Si₂Tc₂Th (space group I4/mmm), Sn_Si, ε_biaxial = +1.6%, strain plane (001) in the ordered-cell basis, doping level 1/10
functional: AM05
remark: doubtful: it includes the strain energy of another functional's geometry
ΔE_sub: 1.73 eV

face-centered cubic copper, (1 1 1) slab, 10.5 Å thick film
functional: PBE
theoretical band gap: 0.00 eV
expt.: bulk Cu (Fm-3m): band gap = 0 eV (a metal, no gap)

AlMgMo₄ (space group C2/m)
functional: PBEsol
density of states N(E) averaged over approximately EF ± 0.4 eV: 0.780 states/eV per atom

Be₃CdS₂Te₂ (space group R3m), Cd_Te× (site 1 of 2), 32-atom cell, chemical potentials of the pure elements
functional: PBE
energy of formation: 3.92 eV

Zn2SeTe (space group P3m1), (11-20) surface, 8.3 Å film
functional: PBEsol
EA: 3.58 eV

MoSSe (space group P-3m1), Se_Mo×, 24-atom cell, chemical potentials of the pure elements
functional: PET-OMat-S+D3(BJ) (machine-learned potential)
energy of formation: 5.14 eV

NiScSi (space group Pnma)
functional: PET-OMat-S (machine-learned potential)
E_f: -0.88 eV/atom

Co₆FePt (space group Fm-3m)
functional: PBE
magnetization M: 1.63 μ_B/atom

Mn3FeTe4 (space group P-3m1), (10-10) surface, 3.5 Å film
functional: SevenNet-0 (machine-learned potential)
γ_surf: 0.47 J m-2

GeSb₄SnTe₈ (space group Cm)
functional: MACE-MPA-0+D3(BJ) (machine-learned potential)
V/N: 31.0 Å^3/atom

Ti5C2N3 (space group C2/m)
functional: PBE
lattice constant a: 10.04 angstrom
b-axis lattice constant: 3.025 angstrom
c: 7.423 angstrom

Ba₂O₆PbSn (space group I4/m), (1 0 0) slab, 8.9 Å thick film
functional: rVV10
ionization energy: 6.01 eV

Cd4S2TeSe (space group Pmm2), Cl substituting for Se, 1 in 4
functional: r2SCAN
ΔE_sub: 0.49 eV

barium tetrafluorostannate (space group P4/nmm), 2D sheet, 1-layer
functional: PET-MAD-S 1.6+D3(BJ) (machine-learned potential)
energy of cleavage: 0.31 J m-2

ScAlN2 (space group P4/mmm)
functional: PBEsol
theoretical band gap: 0.60 eV

L21 MnNi₂Si, (1 1 0) slab, 8.1 Å thick film
functional: PBE
theoretical band gap: 0.00 eV

Be₂Na₂O₃ (space group P2₁/c), (0 0 1) slab, 9.8 Å thick film
functional: r2SCAN
EA: 1.22 eV

SnGeSSe (space group Pmc21), (110) surface, 11.7 Å film
functional: PBE
remark: doubtful: it includes the strain energy of another functional's geometry
γ_surf: 0.27 J m-2

AuGa₂, (111)-oriented slab, roughly 14 Å in thickness, outermost Ga sites occupied by Sn
functional: PBEsol
remark: doubtful
E_vac − EF: 4.15 eV

GaInSe₂ (space group P3m1), 2D sheet, 1-layer
functional: PBEsol+D3
remark: doubtful
EA: 4.32 eV

LiScSeTe (space group R3m)
functional: PBEsol
V/N: 28.2 Å^3/atom

SeTeZr (space group P3m1)
functional: PBE+D3(BJ)
lattice constant a: 3.801 angstrom
c: 6.345 angstrom

Ge₂O₈TaY (space group I-4m2)
functional: MACE-MPA-0 (machine-learned potential)
G_VRH: 75.60 GPa
Young's modulus (Voigt–Reuss–Hill average): 199.7 GPa
elastic stiffness c11: 309.2 GPa
elastic stiffness c12: 74.41 GPa
elastic stiffness c13: 131.6 GPa
elastic stiffness c33: 418.4 GPa

Ge₂SSe₂Sn (space group P3m1)
functional: PET-OMAD-S (machine-learned potential)
elastic stiffness c44: 37.90 GPa
Poisson's ratio (Voigt–Reuss–Hill average): 0.266
aggregate compressional wave velocity VP: 3.786 km/s
polycrystalline shear wave velocity: 2.136 km/s
Debye temperature from elastic constants: 250.5 K

2H-tin disulfide, 2D sheet, 3-layer
functional: PET-OMAD-S+D3(BJ) (machine-learned potential)
energy of cleavage: 0.53 J m-2

AlHf₂Ru₃ (space group P-3m1)
functional: PBE
E_f: -0.79 eV/atom

GaInN₃Sc (space group P3m1), (11-20) slab, 6.3 Å thick film
functional: PBEsol
EA: 4.56 eV

CN₂Zr₃ (space group Immm), (0 1 0) slab, 4.6 Å thick film
functional: PBE
⟨dNN⟩: 2.224 angstrom
film thickness (nucleus to nucleus): 2.386 angstrom
smallest interatomic separation: 2.214 angstrom

vanadium(III) oxychloride (space group Pmmn), 2D sheet, 2-layer
functional: r2SCAN+rVV10
ionization energy: 5.60 eV

In₃N₄Sc (space group Pm-3m), Hᵢ×, 32-atom cell, chemical potentials of the pure elements
functional: PBEsol
remark: doubtful
energy of formation: 1.28 eV

AlCu₂Ni (space group F-43m), V_Cu× (next to 4 Al and 4 Cu), 32-atom supercell
functional: PBEsol
density of states N(E) averaged over approximately EF ± 0.4 eV: 0.411 states/eV per atom

HfO₈Ti₃ (space group Cmmm), V_O× (site 3 of 3), 24-atom supercell
functional: r2SCAN
theoretical largest energy gap near the Fermi level: 2.492 eV
theoretical E_LUMO − E_HOMO: 0.000 eV